Computed values

TaWMo2 (space group P2/m, monoclinic) by PBE => density of states within about 0.4 eV of the Fermi level 0.462 states/eV per atom
titanium monoselenide (space group P6_3/mmc, hexagonal), (10-10) surface, 8.7 Å thick film by PBEsol => surface energy 1.10 J/m2
InGaAsSb (space group R3m, rhombohedral), Sn replacing Sb, substitution level 1/7 by PET-OMat-S (machine-learned potential) => substitution energy 0.60 eV
TiZrCN (space group R3m, rhombohedral), Sn replacing Zr, substitution level 1/7 by r2SCAN => lattice constant a 3.169 Å, lattice constant c 15.54 Å, mean distance from the doped site to its 6 nearest neighbours 2.275 Å, change in volume per atom 0.223 %
SrCaSTe (space group R3m, rhombohedral) by GLLB-SC => theoretical band gap 3.25 eV
SrCdF4 (space group R-3m, rhombohedral), Ag replacing Sr, substitution level 1/4 by PBE (remark: doubtful: it includes the strain energy of another functional's geometry) => substitution energy 8.65 eV
SnSSe (space group C2/m), sheet, 2 layers by HSE06 => electron affinity 5.08 eV
fct iron platinum by PBE => density of states within about 0.2 eV of the Fermi level 0.617 states/eV per atom, mean Fermi velocity 5.213 10⁵ m/s, spin polarisation near the Fermi level -36.47 %, largest spin moment on one atom 2.828 μB; vs experiment: ordered moment = 2.8 μB (for Fe, by neutron diffraction, on a bulk sample)
α-Ti (space group P63/mmc) by PBEsol => density of states within about 0.2 eV of the Fermi level 1.102 states/eV per atom, mean Fermi velocity 2.692 10⁵ m/s
TaCu (space group P-6m2, hexagonal), (11-20) surface, 7.0 Å thick film by PBE => surface energy 2.02 J/m2
In3P2As (space group P3m1, trigonal), neutral missing P atom (site 1 of 2), supercell size: 24 atoms by r2SCAN => mean outward shift of the defect site's first shell of neighbours -0.192 Å, largest shift of a host atom 0.676 Å
In2GaAl2As5 (space group R3m, rhombohedral) by PET-OMAD-S+D3(BJ) (machine-learned potential) => formation energy -0.22 eV/atom